{"compound": "Mg3Fe2O7", "space_group": "Cmc21", "method": "r2SCAN+U and HSE06", "high-frequency dielectric constant": 6.97, "ionic contribution to the dielectric constant": 16.2, "refractive index": 2.64, "birefringence Δn": 0.286, "reflectivity below the band gap": 0.203, "electronic polarizability volume [Å³ per formula unit]": 18.6}
{"compound": "BaVAsO6", "space_group": "P312", "method": "r2SCAN meta-GGA", "remark": "has imaginary modes", "high-frequency dielectric constant": 4.38, "refractive index": 2.09, "birefringence Δn": 0.354, "reflectivity below the band gap": 0.125, "electronic polarizability volume [Å³ per formula unit]": 15.6, "maximum polar-mode LO frequency ωLO [cm⁻¹]": 720}
{"compound": "Y6IrO12", "space_group": "R-3", "method": "PBEsol+U", "high-frequency dielectric constant": 6.20, "ionic contribution to the dielectric constant": 13.9, "refractive index": 2.49, "birefringence Δn": 0.019, "reflectivity below the band gap": 0.182, "electronic polarizability volume [Å³ per formula unit]": 38.1}
{"compound": "monoclinic GaK3O3", "space_group": "#12", "method": "r2SCAN meta-GGA", "high-frequency dielectric constant": 2.76, "ionic contribution to the dielectric constant": 5.42, "refractive index": 1.66, "birefringence Δn": 0.067, "reflectivity below the band gap": 0.062, "electronic polarizability volume [Å³ per formula unit]": 10.9}
{"compound": "tetragonal MnAg2GeS4", "space_group": "#82", "method": "r2SCAN and HSE06", "high-frequency dielectric constant": 5.71, "ionic contribution to the dielectric constant": 2.57, "refractive index": 2.39, "birefringence Δn": 0.032, "reflectivity below the band gap": 0.168, "electronic polarizability volume [Å³ per formula unit]": 25.8}
{"compound": "elpasolite cesium sodium lanthanum bromide", "space_group": "#225", "method": "HSE06 hybrid DFT", "high-frequency dielectric constant": 2.88, "refractive index": 1.70, "birefringence Δn": 0.000, "reflectivity below the band gap": 0.067, "electronic polarizability volume [Å³ per formula unit]": 34.6}
{"compound": "CsAuF6", "space_group": "R-3", "method": "HSE06 hybrid DFT", "high-frequency dielectric constant": 2.39, "refractive index": 1.55, "birefringence Δn": 0.020, "reflectivity below the band gap": 0.046, "electronic polarizability volume [Å³ per formula unit]": 10.8}
{"compound": "triclinic MoTiCa2O6", "space_group": "#2", "method": "r2SCAN+U and HSE06", "high-frequency dielectric constant": 6.60, "ionic contribution to the dielectric constant": 64.1, "refractive index": 2.57, "birefringence Δn": 0.530, "reflectivity below the band gap": 0.193, "electronic polarizability volume [Å³ per formula unit]": 18.0}
{"compound": "La2SeSF2", "space_group": "P4mm", "method": "r2SCAN meta-GGA", "high-frequency dielectric constant": 5.52, "ionic contribution to the dielectric constant": 12.2, "refractive index": 2.35, "birefringence Δn": 0.261, "reflectivity below the band gap": 0.162, "electronic polarizability volume [Å³ per formula unit]": 17.1}
{"compound": "hexagonal Rb2GeSi3O9", "space_group": "#176", "method": "HSE06 hybrid DFT", "high-frequency dielectric constant": 2.67, "refractive index": 1.64, "birefringence Δn": 0.012, "reflectivity below the band gap": 0.058, "electronic polarizability volume [Å³ per formula unit]": 16.8}
{"compound": "orthorhombic lithium borohydride monoammoniate (Li(NH3)BH4)", "space_group": "#62", "method": "HSE06 hybrid DFT", "high-frequency dielectric constant": 2.19, "refractive index": 1.48, "birefringence Δn": 0.040, "reflectivity below the band gap": 0.037, "electronic polarizability volume [Å³ per formula unit]": 5.91}
{"compound": "trigonal ZnMgO2", "space_group": "#156", "method": "HSE06 hybrid DFT", "high-frequency dielectric constant": 3.19, "refractive index": 1.79, "birefringence Δn": 0.001, "reflectivity below the band gap": 0.080, "electronic polarizability volume [Å³ per formula unit]": 4.76}
{"compound": "monoclinic Ti6Ba2O13", "space_group": "#12", "method": "HSE06 hybrid DFT", "high-frequency dielectric constant": 6.14, "refractive index": 2.48, "birefringence Δn": 0.572, "reflectivity below the band gap": 0.180, "electronic polarizability volume [Å³ per formula unit]": 40.7}
{"compound": "orthorhombic ZnCdO2", "space_group": "#31", "method": "r2SCAN meta-GGA", "high-frequency dielectric constant": 6.35, "ionic contribution to the dielectric constant": 5.30, "refractive index": 2.52, "birefringence Δn": 0.094, "reflectivity below the band gap": 0.187, "electronic polarizability volume [Å³ per formula unit]": 8.44}
{"compound": "rhombohedral Bi2Se2S", "space_group": "#160", "method": "r2SCAN and r2SCAN+rVV10", "high-frequency dielectric constant": 14.2, "ionic contribution to the dielectric constant": 43.6, "refractive index": 3.77, "birefringence Δn": 0.922, "reflectivity below the band gap": 0.337, "electronic polarizability volume [Å³ per formula unit]": 27.3}
{"compound": "orthorhombic AlSr2SbTe5", "space_group": "#36", "method": "r2SCAN and r2SCAN+rVV10", "high-frequency dielectric constant": 9.80, "ionic contribution to the dielectric constant": 22.8, "refractive index": 3.13, "birefringence Δn": 0.334, "reflectivity below the band gap": 0.266, "electronic polarizability volume [Å³ per formula unit]": 52.9}
{"compound": "InPF6", "space_group": "R-3m", "method": "r2SCAN meta-GGA", "high-frequency dielectric constant": 2.32, "refractive index": 1.52, "birefringence Δn": 0.007, "reflectivity below the band gap": 0.043, "electronic polarizability volume [Å³ per formula unit]": 8.76, "maximum polar-mode LO frequency ωLO [cm⁻¹]": 898}
{"compound": "orthorhombic MgSrBaSbAs", "space_group": "#36", "method": "HSE06 hybrid DFT", "high-frequency dielectric constant": 8.28, "refractive index": 2.88, "birefringence Δn": 0.081, "reflectivity below the band gap": 0.234, "electronic polarizability volume [Å³ per formula unit]": 28.0}
{"compound": "HoAl3(BO3)4", "space_group": "R32", "method": "r2SCAN meta-GGA", "high-frequency dielectric constant": 3.08, "ionic contribution to the dielectric constant": 7.03, "refractive index": 1.75, "birefringence Δn": 0.073, "reflectivity below the band gap": 0.075, "electronic polarizability volume [Å³ per formula unit]": 17.5}
{"compound": "monoclinic GeSiS3", "space_group": "#14", "method": "HSE06 hybrid DFT", "high-frequency dielectric constant": 5.62, "refractive index": 2.37, "birefringence Δn": 0.321, "reflectivity below the band gap": 0.165, "electronic polarizability volume [Å³ per formula unit]": 16.8}
{"compound": "Cs2NaGaF6", "space_group": "R-3m", "method": "r2SCAN meta-GGA", "high-frequency dielectric constant": 2.22, "ionic contribution to the dielectric constant": 4.10, "refractive index": 1.49, "birefringence Δn": 0.006, "reflectivity below the band gap": 0.039, "electronic polarizability volume [Å³ per formula unit]": 11.6}
{"compound": "tetragonal Ni4Zr3Sb2As2", "space_group": "#121", "method": "r2SCAN meta-GGA", "high-frequency dielectric constant": 18.2, "ionic contribution to the dielectric constant": 3.73, "refractive index": 4.26, "birefringence Δn": 0.140, "reflectivity below the band gap": 0.385, "electronic polarizability volume [Å³ per formula unit]": 42.0}
{"compound": "monoclinic barium calcium carbonate (BaCa(CO3)2)", "space_group": "#11", "method": "HSE06 hybrid DFT", "high-frequency dielectric constant": 2.65, "refractive index": 1.63, "birefringence Δn": 0.154, "reflectivity below the band gap": 0.057, "electronic polarizability volume [Å³ per formula unit]": 11.3, "expt.": "refractive index = 1.686 (at 589 nm, greatest principal value, mineralogical optical data)"}
{"compound": "Sb2S3", "space_group": "C2/m", "method": "r2SCAN and r2SCAN+rVV10", "high-frequency dielectric constant": 8.64, "ionic contribution to the dielectric constant": 38.1, "refractive index": 2.94, "birefringence Δn": 0.771, "reflectivity below the band gap": 0.242, "electronic polarizability volume [Å³ per formula unit]": 24.8, "expt.": "Sb2S3 (Pnma): electronic permittivity = 9.5 (along c, 320 K, infrared reflectance), refractive index = 3.308 (at 1550 nm, crystalline state, ellipsometry); Sb2S3 (stibnite, Pnma): size of the birefringence = 0.37 (single crystal, at 431 nm, difference of two measured principal indices)"}
{"compound": "monoclinic Ge3F8", "space_group": "#14", "method": "HSE06 hybrid DFT", "high-frequency dielectric constant": 2.66, "refractive index": 1.63, "birefringence Δn": 0.061, "reflectivity below the band gap": 0.058, "electronic polarizability volume [Å³ per formula unit]": 12.2}
{"compound": "orthorhombic Al4GaP5", "space_group": "#44", "method": "HSE06 hybrid DFT", "high-frequency dielectric constant": 7.55, "refractive index": 2.75, "birefringence Δn": 0.003, "reflectivity below the band gap": 0.217, "electronic polarizability volume [Å³ per formula unit]": 33.6}
{"compound": "monoclinic SnCa4Se5", "space_group": "#12", "method": "r2SCAN and r2SCAN+rVV10", "high-frequency dielectric constant": 6.41, "ionic contribution to the dielectric constant": 13.5, "refractive index": 2.53, "birefringence Δn": 0.046, "reflectivity below the band gap": 0.188, "electronic polarizability volume [Å³ per formula unit]": 40.2}
{"compound": "monoclinic ZrHfSrBaO6", "space_group": "#4", "method": "HSE06 hybrid DFT", "high-frequency dielectric constant": 4.07, "refractive index": 2.02, "birefringence Δn": 0.012, "reflectivity below the band gap": 0.114, "electronic polarizability volume [Å³ per formula unit]": 17.2}
{"compound": "monoclinic WYSr2O6", "space_group": "#12", "method": "r2SCAN+U and HSE06", "high-frequency dielectric constant": 4.24, "ionic contribution to the dielectric constant": 22.0, "refractive index": 2.06, "birefringence Δn": 0.059, "reflectivity below the band gap": 0.120, "electronic polarizability volume [Å³ per formula unit]": 17.4}
{"compound": "BiCrSnO6", "space_group": "P42nm", "method": "r2SCAN+U and HSE06", "high-frequency dielectric constant": 5.02, "ionic contribution to the dielectric constant": 7.20, "refractive index": 2.24, "birefringence Δn": 0.169, "reflectivity below the band gap": 0.147, "electronic polarizability volume [Å³ per formula unit]": 14.7}
{"compound": "orthorhombic OsGd3O7", "space_group": "#38", "method": "HSE06 hybrid DFT", "high-frequency dielectric constant": 4.88, "refractive index": 2.21, "birefringence Δn": 0.100, "reflectivity below the band gap": 0.142, "electronic polarizability volume [Å³ per formula unit]": 19.7}
{"compound": "monoclinic UCdSr2O6", "space_group": "#14", "method": "HSE06 hybrid DFT", "high-frequency dielectric constant": 3.90, "refractive index": 1.98, "birefringence Δn": 0.021, "reflectivity below the band gap": 0.108, "electronic polarizability volume [Å³ per formula unit]": 17.6}